Formula	Symmetry	System	Method	Result	measured
monoclinic Ca₂O₈Sn₃	C2/m	temperature: 300	Boltzmann equation in the hybrid HSE06	orientationally averaged κ_ph at T = 300 K from the BTE with HSE06 force constants 10.24 W/(m·K); min. principal κ_L (300 K, BTE, HSE06) 6.93 W/(m·K); lattice thermal conductivity anisotropy ratio κ_max/κ_min at 300 K (BTE, HSE06) 1.82; avg. phonon linewidth/frequency (300 K, BTE, HSE06) 1.33 %; relative coherence contribution to the lattice thermal conductivity at 300 K (BTE, HSE06) 2.73 %	-
monoclinic AlSe₃Y	Pm	temperature: 300	Boltzmann equation in the hybrid HSE06	orientationally averaged κ_ph at T = 300 K from the BTE with HSE06 force constants 1.56 W/(m·K); min. principal κ_L (300 K, BTE, HSE06) 0.67 W/(m·K); lattice thermal conductivity anisotropy ratio κ_max/κ_min at 300 K (BTE, HSE06) 4.09; avg. phonon linewidth/frequency (300 K, BTE, HSE06) 3.40 %; relative coherence contribution to the lattice thermal conductivity at 300 K (BTE, HSE06) 8.00 %	-
orthorhombic AlPSeZn	Pmm2	temperature: 300, grain: 20	Boltzmann equation in the hybrid HSE06	orientationally averaged κ_ph at T = 300 K from the BTE with HSE06 force constants 21.47 W/(m·K); min. principal κ_L (300 K, BTE, HSE06) 17.12 W/(m·K); lattice thermal conductivity anisotropy ratio κ_max/κ_min at 300 K (BTE, HSE06) 1.39; avg. phonon linewidth/frequency (300 K, BTE, HSE06) 1.10 %; relative coherence contribution to the lattice thermal conductivity at 300 K (BTE, HSE06) 0.00 %; directionally averaged HSE06 κ_L at 300 K with 20 nm grains 4.41 W/(m·K)	-
chalcopyrite copper gallium ditelluride	-	temperature: 300	Boltzmann equation in the hybrid HSE06	orientationally averaged κ_ph at T = 300 K from the BTE with HSE06 force constants 9.91 W/(m·K); min. principal κ_L (300 K, BTE, HSE06) 9.73 W/(m·K); lattice thermal conductivity anisotropy ratio κ_max/κ_min at 300 K (BTE, HSE06) 1.05; avg. phonon linewidth/frequency (300 K, BTE, HSE06) 1.07 %; relative coherence contribution to the lattice thermal conductivity at 300 K (BTE, HSE06) 1.28 %	thermal conductivity = 5.5 W/(m K) (polycrystal, 97% dense, 300 K, absolute steady-state method)
T2-Al₂C₂Mg	-	temperature: 300	Boltzmann equation in the hybrid HSE06	orientationally averaged κ_ph at T = 300 K from the BTE with HSE06 force constants 20.13 W/(m·K); min. principal κ_L (300 K, BTE, HSE06) 15.04 W/(m·K); lattice thermal conductivity anisotropy ratio κ_max/κ_min at 300 K (BTE, HSE06) 1.51; avg. phonon linewidth/frequency (300 K, BTE, HSE06) 1.42 %; relative coherence contribution to the lattice thermal conductivity at 300 K (BTE, HSE06) 1.98 %	-
CaGa2Te4	Cccm	temperature: 300	Boltzmann equation in the hybrid HSE06	orientationally averaged κ_ph at T = 300 K from the BTE with HSE06 force constants 1.11 W/(m·K); min. principal κ_L (300 K, BTE, HSE06) 0.74 W/(m·K); lattice thermal conductivity anisotropy ratio κ_max/κ_min at 300 K (BTE, HSE06) 2.38; avg. phonon linewidth/frequency (300 K, BTE, HSE06) 3.15 %; relative coherence contribution to the lattice thermal conductivity at 300 K (BTE, HSE06) 9.70 %	-
Er2Te4O11	C2/c	temperature: 300	Boltzmann equation in the hybrid HSE06	orientationally averaged κ_ph at T = 300 K from the BTE with HSE06 force constants 1.92 W/(m·K); min. principal κ_L (300 K, BTE, HSE06) 0.92 W/(m·K); lattice thermal conductivity anisotropy ratio κ_max/κ_min at 300 K (BTE, HSE06) 3.05; avg. phonon linewidth/frequency (300 K, BTE, HSE06) 2.71 %; relative coherence contribution to the lattice thermal conductivity at 300 K (BTE, HSE06) 22.22 %	-
YBiTe3	R3m	temperature: 300	Boltzmann equation in the hybrid HSE06+D3	orientationally averaged κ_ph at T = 300 K from the BTE with HSE06 force constants 2.85 W/(m·K); min. principal κ_L (300 K, BTE, HSE06) 1.801 W/(m·K); lattice thermal conductivity anisotropy ratio κ_max/κ_min at 300 K (BTE, HSE06) 1.87; avg. phonon linewidth/frequency (300 K, BTE, HSE06) 1.12 %; relative coherence contribution to the lattice thermal conductivity at 300 K (BTE, HSE06) 1.81 %	-